First-principles data

HSE06 run on NaLi₂YP₂ in P-3m1 finished: calculated smallest direct gap = 2.081 eV
PBEsol run on Ca₂ZnAs₂ in Cmc2₁ (remark: doubtful) finished: static dielectric constant ε0 = 18.2
LDA run on Ni2GaAl in Fm-3m finished: density of electronic states g(E) within roughly 0.2 eV on either side of the Fermi level = 0.422 states/eV per atom, mean carrier speed at the Fermi energy = 7.226 10⁵ m/s
WC run on Mo₂NbIr in P4₂/mmc finished: density of electronic states g(E) within roughly 0.2 eV on either side of the Fermi level = 1.226 states/eV per atom
HSE06 run on RbCsSe in P4/nmm finished: calculated smallest direct gap = 2.511 eV
r2SCAN run on PtSbTe in Pmn2₁ finished: density of electronic states g(E) within roughly 0.2 eV on either side of the Fermi level = 0.506 states/eV per atom
HSE06 run on calcium difluoride (CaF₂) in P4₂/mnm finished: calculated smallest direct gap = 8.910 eV; vs experimental value: CaF2 (Fm-3m): smallest direct gap 12.1 eV (far-UV reflectance)
MS0 run on Cu₂SiS₃ in Imm2, under biaxial strain of -0.75% in the (010) plane finished: strain energy Es = 1.500 meV atom⁻¹, mean in-plane stress σ∥ (positive = tensile) = -1.149 GPa
HSE06 run on MgZn₂S₃ in P3m1, (0001) in-plane biaxial strain of +1%, no out-of-plane cell relaxation finished: calculated electronic band gap = 3.34 eV
M06-SX run on Pt₂CuAl in P4/mmm finished: calculated electronic band gap = 0.00 eV
r2SCAN run on Ge3SiO8 in C2/m (remark: without LO-TO splitting) finished: ω_max(Γ) = 879 cm⁻¹
r2SCAN run on KTl₂InBr₄ in P2/m, under biaxial strain of -2.4% in the (100) plane finished: calculated electronic band gap = 1.96 eV
PBEsol run on SrCa₂Cu in P4mm finished: density of electronic states g(E) within roughly 0.2 eV on either side of the Fermi level = 0.934 states/eV per atom, mean carrier speed at the Fermi energy = 3.291 10⁵ m/s, G_Hill = 12.60 GPa, Hill-averaged Young's modulus = 31.96 GPa, c11 = 50.53 GPa, c12 = 5.71 GPa
PBEsol run on KGaSe₂ in C2/c finished: formation energy per atom = -0.91 eV atom⁻¹
r2SCAN run on Hf₂FeCu in Fm-3m finished: V/N = 16.2 Å³/atom
PET-OMAD-S (machine-learned potential) run on In2GaAlAs4 in P3m1 finished: formation energy per atom = -0.26 eV atom⁻¹